DFT results

DFT-PBEsol gives CuPt-ordered InGaSb2 (R3m) a heat of formation of -0.08 eV per atom.
BLYP predicts that a neutral vacant W site (Va(W)) in MgCu2-type W2Zr (24-atom supercell) has a N(E) within ~0.4 eV of EF of 0.768 states/eV per atom.
DFT-PBE predicts that GaScAl2O6 (R3) has an electron effective mass m* of 0.44 mₑ.
DFT (LDA) gives Ge5Si7 (Cm, monoclinic) a modulus of rigidity (Hill average) of 62.83 GPa and a Hill Young's modulus EH of 152.1 GPa.
DFT-PBEsol predicts that the (11-20) surface of HfMoC (P3m1) (4.7 Å film) has a calculated Eg of 0.00 eV.
DFT-PBE predicts that rhombohedral TiBaO3 has a calculated maximum gap around the Fermi energy of 2.566 eV and a calculated energy separation between the highest filled and lowest empty states of 2.566 eV. In experiments on TiBaO3 (tetragonal, P4mm), the band gap is 3.3 eV.
HSEsol predicts that Li-site Ni (Ni(Li)) (site 3 of 3) in TaLi7O6 (R3, rhombohedral) (7.14% Ni-doped) has a calculated energy separation between the highest filled and lowest empty states of 0.000 eV, a total spin magnetic moment of the cell of 1 μB and a maximum local spin moment of 1.057 μB.
LAK gives a neutral vacant O site (Va(O)) (site 2 of 3) in TiSi3O8 (C2/m, monoclinic) (36-atom supercell) a calculated energy separation between the highest filled and lowest empty states of 1.148 eV.
HSE06@PBE gives the (0001) surface of InGaO3 (R-3) (19.1 Å film) a calculated Eg of 2.99 eV. Measurements on bulk InGaO3 (β-Ga2O3 type, C2/m) find a band gap of 3.3 eV (approximate).
PBE+D3(BJ) gives a two-dimensional (2D) nanosheet of FeRuCTe (Pmn21, orthorhombic) (2 layers thick) an avg. NN distance rNN of 2.175 Å, an out-of-plane distance between the outermost atoms of 13.92 Å and an average spacing between neighboring layers of 8.112 Å.
DFT-PBE predicts that the (100) surface of epsilon-Ag3Sn (Pmmn) (4.8 Å film) has an electron work function of 4.36 eV.
DFT-r2SCAN gives 4H-ZnS (P63mc) a lattice parameter a of 3.808 Å and a unit-cell parameter c of 12.47 Å. Measurements on it find a = 3.814, c = 12.46 Å (4H).
PET-OMat-S+D3(BJ) (machine-learned potential) gives Ag4KCsCl4IBr (Pm, monoclinic) (remark: doubtful: it relaxed to a cell whose proportions differ from the given one's by over 8%) a bulk elastic modulus of 13 GPa.
optB88-vdW gives the (001) surface of TiGe2O6 (C2) (5.9 Å film) a calculated lowest direct bandgap of 2.824 eV.
PBE+D3(BJ) gives a sheet of ZrSSe (P3m1) (3 layers) a direction-averaged hole mass mh (harmonic mean) of 0.213 mₑ.
rSCAN predicts that a neutral vacant Si site (Va(Si)) (next to 2 Mo, 5 Si and 3 W) in MoWSi4 (Cmmm, orthorhombic) (supercell size: 36 atoms, reference: pure elements) (remark: doubtful: it includes the strain energy of another functional's geometry) has a formation energy of 2.91 eV.
revPBE predicts that a neutral Ti vacancy in TiMoS4 (P-6m2) (24-atom cell, from the pure elements) (remark: doubtful: it includes the strain energy of another functional's geometry) has a formation energy of 4.66 eV.
r2SCAN+D3(BJ) predicts that the (100) surface of InAgTe2 (P-421m) (3.7 Å film) has a calculated lowest direct bandgap of 0.950 eV. Measurements on bulk InAgTe2 (I-42d) find a smallest direct gap of 1.12 eV (300 K, absorption).
optB86b-vdW predicts that a two-dimensional (2D) nanosheet of Ge2SSe (Pmc21, orthorhombic) (2 layers thick) (remark: doubtful) has an IP of 4.83 eV. When Ge2SSe (alloy, Pnma) is measured, the ionisation energy is 5.6 eV (XPS).
DFT (LDA) gives the ZnMnCdTe3(010) surface (Imm2, orthorhombic) (8.8 Å thick layer) a maximum local spin moment of 4.650 μB.
PET-MAD-S 1.6+D3(BJ) (machine-learned potential) gives CuI (P3m1, trigonal) an average volume per atom of 25.9 Å3/atom. Experiment gives CuI (F-43m) a volume of 27.74 Å³/atom (diffraction).
DFT-PBE predicts that the Ge2BiSbTe5(010) surface (Cm, monoclinic) (12.1 Å thick layer) has an IP of 4.56 eV.
PET-MAD-S 1.6 (machine-learned potential) gives ZrTiSi2 (P21/m) a bulk elastic modulus of 134 GPa.
DFT-PBEsol gives In-site Ge (Ge(In)) in a sheet of InBiS3 (substituted fraction x = 1/7) (remark: doubtful) an EA of 5.32 eV.
DFT-PBE gives Sc4AlGaN6 (Cm) an electron effective mass m* of 0.52 mₑ.
DFT-PBEsol gives GaTi3O6 (R3, rhombohedral) a N(E) within ~0.4 eV of EF of 0.588 states/eV per atom, a spin polarization ratio near the Fermi energy of 4.84 %, a maximum local spin moment of 0.178 μB and a ΔH_mix relative to Ga2O3 (R-3c) and Ti2O3 (R-3c) of 78.86 meV per atom.
DFT-r2SCAN gives Zn-site Al (Al(Zn)) (next to 1 S and 3 Se) in Zn2SSe (P3m1, trigonal) (substituted fraction x = 1/18) a lattice parameter a of 3.924 Å, a unit-cell parameter c of 6.400 Å, a doped-site bond distance d_avg, averaged over the 4 nearest neighbours of 2.365 Å and a relative change in volume per atom of 1.053 %.
PW91 gives the neutral S self-interstitial (S(i)) in MoWS4 (P-6m2, hexagonal) (24-atom supercell) a calculated maximum gap around the Fermi energy of 0.485 eV and a calculated energy separation between the highest filled and lowest empty states of 0.485 eV. Measurements on undoped MoWS4 (alloy, P63/mmc) find a band gap of 1.4 eV (photoluminescence at ambient conditions).
DFT-PBE gives F-site O (O(F)) (site 3 of 3) in InBF4 (Pnma, orthorhombic) (substituted fraction x = 1/16) an average nearest-neighbor distance at the doped site of 1.434 Å and a relative change in volume per atom of 0.864 %.
HSE06@PBE gives a neutral vacant Te site (Va(Te)) (site 5 of 6) in a sheet of Bi3SbTe6 (20-atom supercell) (remark: doubtful) an IP of 4.84 eV.
PET-MAD-S 1.6 (machine-learned potential) gives the neutral H interstitial (H(i)) in hexagonal diamond Si (supercell size: 36 atoms, reference: pure elements) a formation energy of 1.21 eV.
LDA+U predicts that a sheet of NiClI (R3m) (2 layers) has a net magnetic moment μ of 0.66 μ_B/atom.